Compound	Symmetry	System	Functional	Result	lab value
Cu2InO4Sc	P2/m	-	PET-OMAD-S (machine-learned potential)	lowest optical phonon at the zone centre (negative if imaginary) 22.44 cm⁻¹	-
SiBr4	I-42m	-	PET-OMAD-S+D3(BJ) (machine-learned potential)	lowest optical phonon at the zone centre (negative if imaginary) 45.58 cm⁻¹	-
NiV	P4/mmm	-	DFT-PBEsol	lowest optical phonon at the zone centre (negative if imaginary) 207.3 cm⁻¹	-
titanium nitride	P-6m2	on the lattice of MoN	DFT-HSE06	lowest optical phonon at the zone centre (negative if imaginary) 394.6 cm⁻¹	-
ordered InP0.5Sb0.5	C2/m	-	DFT-HSE06	lowest optical phonon at the zone centre (negative if imaginary) 73.25 cm⁻¹	-
RbLi2YCl6	R-3	at 6 GPa	DFT-PBEsol	lowest optical phonon at the zone centre (negative if imaginary) 51.33 cm⁻¹; mean electronic relative permittivity 2.982; long-wavelength refractive index (mean over directions) 1.727; birefringence (extraordinary less ordinary index) -0.092	-
chalcopyrite zinc germanium phosphide	-	-	DFT-HSE06	lowest optical phonon at the zone centre (negative if imaginary) 99.89 cm⁻¹	-
NaMoTl2F6	Fm-3m	+2% biaxial strain in the (111) plane	PET-OMat-S (machine-learned potential)	lowest optical phonon at the zone centre (negative if imaginary) -46.50 cm⁻¹	-
K2GeBr4	C2/m	-0.5% biaxial strain in the (001) plane	DFT-PBEsol	lowest optical phonon at the zone centre (negative if imaginary) 14.42 cm⁻¹; mean electronic relative permittivity 4.119; long-wavelength refractive index (mean over directions) 2.030	-
BiCuS4Ti	Imma	-	DFT-PBEsol	lowest optical phonon at the zone centre (negative if imaginary) 37.20 cm⁻¹	-
Cu3AsS4	I-42m	-	DFT-r2SCAN	lowest optical phonon at the zone centre (negative if imaginary) 75.05 cm⁻¹; mean lattice thermal conductivity at 300 K 5.038 W/(m K); lattice thermal conductivity across the c axis at 300 K 5.173 W/(m K); lattice thermal conductivity along the c axis at 300 K 4.767 W/(m K); mean lattice thermal conductivity at 300 K with a single isotope of each element 5.067 W/(m K)	Cu3AsS4 (Pmn21): thermal conductivity = 3.02 W/(m K) (300 K); Cu3AsS4 (enargite, Pmn21): thermal conductivity = 3.02 W/(m K); Cu3AsS4 (phase not stated): thermal conductivity = 3.02 W/(m K) (300 K)
2H-silicon carbide	P6_3mc	-	DFT-r2SCAN	lowest optical phonon at the zone centre (negative if imaginary) 271.4 cm⁻¹; mean lattice thermal conductivity at 300 K 466.4 W/(m K); lattice thermal conductivity across the c axis at 300 K 487.9 W/(m K); lattice thermal conductivity along the c axis at 300 K 423.5 W/(m K); mean lattice thermal conductivity at 300 K with a single isotope of each element 526.1 W/(m K)	SiC (4H, P63mc): thermal conductivity = 345 W/(m K) (single crystal, along c, 300 K, semi-insulating); SiC (6H, P63mc): thermal conductivity = 4.9 W/(cm K) (298 K), thermal conductivity = 4.9 W/(cm K) (in the basal plane, 298 K)
Ba2H7Re	Cm	-	DFT-PBEsol	lowest optical phonon at the zone centre (negative if imaginary) 48.43 cm⁻¹	-
lead metatantalate	P4/mmm	-	DFT-r2SCAN	lowest optical phonon at the zone centre (negative if imaginary) -57.14 cm⁻¹	-
Al2Co3W	P4/mmm	+1.5% biaxial strain in the (001) plane, other dimensions held	PET-OMat-S (machine-learned potential)	lowest optical phonon at the zone centre (negative if imaginary) 117.5 cm⁻¹	-
Cd3ZnTe4	Amm2	+3% uniaxial strain along [100]	DFT-r2SCAN	lowest optical phonon at the zone centre (negative if imaginary) 30.25 cm⁻¹	-
AsGaIn3P3	Pm	-2.25% biaxial strain in the (001) plane	DFT-r2SCAN	lowest optical phonon at the zone centre (negative if imaginary) 55.79 cm⁻¹	-
AsB4NP2	R3m	-	DFT-r2SCAN	lowest optical phonon at the zone centre (negative if imaginary) 129.6 cm⁻¹	-
Au3V	Pm-3m	-	DFT-HSE06	lowest optical phonon at the zone centre (negative if imaginary) 74.14 cm⁻¹	-
MoN3Ti2Zr6	C2/m	-2% uniaxial strain along [010]	DFT-PBEsol	lowest optical phonon at the zone centre (negative if imaginary) 80.89 cm⁻¹	-
Ag4BNi2Ti2	I4/mmm	-	SevenNet-l3i5 (machine-learned potential)	lowest optical phonon at the zone centre (negative if imaginary) -102.7 cm⁻¹	-
ordered Sn0.625Si0.375	P-43m	-	DFT-PBEsol	lowest optical phonon at the zone centre (negative if imaginary) 49.38 cm⁻¹	-
K2SrSnTe4	I-42m	+0.75% uniaxial strain along [100]	DFT-r2SCAN	lowest optical phonon at the zone centre (negative if imaginary) 49.35 cm⁻¹; mean electronic relative permittivity 5.892; long-wavelength refractive index (mean over directions) 2.427	-
C2INO	P-1	at 8 GPa	PET-OMat-S+D3(BJ) (machine-learned potential)	lowest optical phonon at the zone centre (negative if imaginary) 74.95 cm⁻¹	-